Simulation summary

gray Se by PBEsol (remark: doubtful: it relaxed to a cell whose proportions differ from the given one's by over 8%) -> volume 24.1 A^3/atom [lab value: volume = 26.10 Å³/atom (diffraction)]
ordered Cd0.8Zn0.2Se [#119] by PBEsol -> volume 27.0 A^3/atom
PtNi3SiGe3 [#6], (001) biaxial strain, ε = -2.4% by PBEsol -> volume 13.3 A^3/atom
SnGe3Si8 [#156], uniaxially strained by +1% along [0001] by SevenNet-l3i5 (machine-learned potential) -> volume 22.4 A^3/atom
W4S5Se3 [P3m1], -2% biaxial strain in the (0001) plane by MACE-MPA-0+D3(BJ) (machine-learned potential) -> volume 18.1 A^3/atom
PbTiO2S [#99], at 5 GPa by PBE -> volume 16.2 A^3/atom
ZrNb3O8 [#25] by SevenNet-0 (machine-learned potential) -> volume 19.4 A^3/atom
O3-NaNiO2 [R-3m] by PBEsol -> volume 9.7 A^3/atom [lab value: NaNiO2 (C2/m): volume = 9.98 Å³/atom (diffraction)]
ordered Sb2S1.5Te1.5 [#12], (001) biaxial strain, ε = -1% by r²SCAN+D3(BJ) -> volume 28.8 A^3/atom
ZrSi2 [#70] by PBEsol -> volume 16.2 A^3/atom [lab value: ZrSi2 (Cmcm): volume = 16.79 Å³/atom (diffraction)]
wurtzite GaSb [#186] by PBEsol+D4 -> volume 27.8 A^3/atom
Ni [Fm-3m] by PBEsol -> volume 10.4 A^3/atom [lab value: volume = 10.94 Å³/atom (293 K, diffraction)]
Zr3Ta2Nb2N7 [#160] by PBE -> volume 11.3 A^3/atom
ordered BaCo2P1.5As0.5 [#38] by PBE -> volume 18.4 A^3/atom
MnCl2 [#12], uniaxially strained by +2% along [100] by rev-vdW-DF2 -> volume 22.3 A^3/atom
Ca2ZrPbO6 [#123] by PBE -> volume 14.5 A^3/atom
BiSb3S2Te4 [R3m], +2.4% biaxial strain in the (001) plane by PET-OMat-S+D3(BJ) (machine-learned potential) -> volume 30.1 A^3/atom
Ca3GeS [#221] by r2SCAN -> volume 28.6 A^3/atom
Lu4CoSn8 [#25] by PBEsol -> volume 23.1 A^3/atom
TaCoIr [#74] by SevenNet-l3i5 (machine-learned potential) -> volume 14.3 A^3/atom
Dy6Ni13Zn4 [#229] by PBE -> volume 15.5 A^3/atom
Zn2As2O7 [C2/m], -2% biaxial strain in the (010) plane by PBEsol -> volume 11.8 A^3/atom [lab value: unstrained Zn2As2O7 (C2/c): volume = 12.13 Å³/atom (240 K, diffraction)]
YCo3 [#166], (0001) biaxial strain, ε = -0.8% by PBEsol -> volume 13.7 A^3/atom [lab value: unstrained YCo3 (R-3m): volume = 14.79 Å³/atom (diffraction)]
Co3Ni3Sn4TeS3 [#8] by PBE -> volume 16.9 A^3/atom
GeSi5 [Pmma], at 4.5 GPa by GFN1-xTB (tight binding) -> volume 21.3 A^3/atom
2H-AlP by r2SCAN -> volume 20.6 A^3/atom
YGe2NbO8 [#82], uniaxially strained by -2% along [100] by PBEsol -> volume 10.5 A^3/atom
CaSnZnO3 [P4mm], at 4 GPa by rev-vdW-DF2 -> volume 14.2 A^3/atom
YPdAlO4 [I4mm] by MACE-MPA-0 (machine-learned potential) -> volume 14.2 A^3/atom
Si5C3 [Pm], at 6 GPa by GFN1-xTB (tight binding) -> volume 12.2 A^3/atom
ordered InP0.5As0.25Sb0.25 [#160] by PBEsol+D3 -> volume 28.1 A^3/atom
zinc-blende BeSe [F-43m], -3.6% uniaxial strain along [111] by rSCAN -> volume 16.7 A^3/atom